Simulation summary

Ca$_{4}$V$_{2}$O$_{9}$ in #165 was studied in DFT-HSE06, where its calculated bandgap energy equals 3.6 eV.

Within DFT-HSE06, NaSbTe2 in R-3m is found to have a calculated bandgap energy of 1.2 eV. Measurements on NaSbTe2 (alloy, Fm-3m) find a band gap of 0.47 eV.

Within DFT-HSE06, arsenopyrite-type FeSbS is found to have a calculated bandgap energy of 1.3 eV.

RbInTe2 in I4/mcm was studied in G0W0 with spin-orbit coupling, where its calculated bandgap energy equals 2.1 eV.

AcN in P63mc was studied in DFT-HSE06, where its calculated bandgap energy equals 0.8 eV.

Gd$_{3}$SbO$_{7}$ in #63 was studied in DFT-HSE06, where its calculated bandgap energy equals 4.6 eV.

Within DFT-HSE06, PbDy2O2 in I4/mmm (remark: 4f levels left out) is found to have a calculated bandgap energy of 0.0 eV.

Within DFT-HSE06, Rb$_{2}$InGe$_{4}$As$_{7}$ in #11 is found to have a calculated bandgap energy of 0.8 eV.